First-principles data

Calculations on tetragonal Al3CoRu2 (P4/mmm) with DFT-LDA yield an average volume per atom of 12.4 Å³/atom.

With DFT (PBEsol), we obtain for zinc-blende LiF (F-43m) an average volume per atom of 10.0 Å³/atom. Experiment gives LiF (Fm-3m) a volume of 8.17 Å³/atom (diffraction).

Calculations on monoclinic BiCrO4 (C2/c) with r2SCAN meta-GGA yield a lowest zone-center optical phonon frequency (negative if imaginary) of 49.76 cm-1.

With MACE-MPA-0+D3(BJ) (machine-learned potential), we obtain for Rb4Sr4AsPBi2 (I4mm) a lowest zone-center optical phonon frequency (negative if imaginary) of 12.53 cm-1.

Calculations on Rb2MoH4Br2 (I4/mmm) with BEEF-vdW yield a magnetic moment per atom of 0.22 μB per atom.

With DFT (PBEsol), we obtain for monoclinic ZnMg3O4 (C2/m) ((100) plane strained biaxially by -1.5%) an E(ε) − E(0) of 5.467 meV atom⁻¹ and a mean in-plane stress σ∥ (positive = tensile) of -6.062 GPa.

With PBEsol+SOC, we obtain for tetragonal NiCo2Y3 (P4/mmm) a calculated VBM–CBM gap of 0.00 eV.

With r²SCAN+SOC, we obtain for tetragonal Pd4Ru2Sc3Zr3 (I4/mmm) ((110) plane strained biaxially by +0.8%) a near-Fermi-level density of states (DOS, window half-width ≈ 0.4 eV) of 0.637 states/eV per atom, an E(ε) − E(0) of 1.883 meV atom⁻¹ and a mean in-plane stress σ∥ (positive = tensile) of 1.890 GPa.